In experiments on Tl4Sn5Sb8Se24 (C2/m), the volume is 27.45 Å³/atom (293 K, diffraction). We ran r2SCAN+rVV10 on Tl4Sn5Sb8Se24 (space group C2/m, monoclinic) and found that its volume is 27.5 Å³ per atom.

In experiments on Rb3NiF7 (P4/mbm), the volume is 16.95 Å³/atom (diffraction). We ran r2SCAN+U on Rb3NiF7 (space group P4/mbm, tetragonal) and found that its volume is 16.7 Å³ per atom.

We ran DFT-r2SCAN on KCON5 (space group P2_1/c, monoclinic) and found that its volume is 13.1 Å³ per atom.

We ran r2SCAN+rVV10 on Cs2CrNp2S6 (space group C2/m) and found that its volume is 29.2 Å³ per atom.

When Li4CrSiO6 (space group C2, monoclinic) is calculated with r2SCAN+U, the volume is 8.0 Å³ per atom.

We ran DFT-r2SCAN on Na4MnNp3N8 (space group P-1) and found that its volume is 13.9 Å³ per atom.

When Sc6Zr2N (space group C2/c, monoclinic) is calculated with DFT-r2SCAN, the volume is 21.7 Å³ per atom.

When Fe3Rh4Ir2 (space group C2/m) is calculated with DFT-r2SCAN, the volume is 13.4 Å³ per atom.

We ran DFT-r2SCAN on Fe2RhSi (space group F-43m) and found that its volume is 12.0 Å³ per atom.

We ran r2SCAN+rVV10 on Rb2K5O2I3 (space group I4/mmm, tetragonal) and found that its volume is 33.0 Å³ per atom.

When Cd2OS (space group Pnma, orthorhombic) is calculated with DFT-r2SCAN, the volume is 18.9 Å³ per atom.

When Ca5LaIn4 (space group P4/mmm, tetragonal) is calculated with DFT-r2SCAN, the volume is 30.9 Å³ per atom.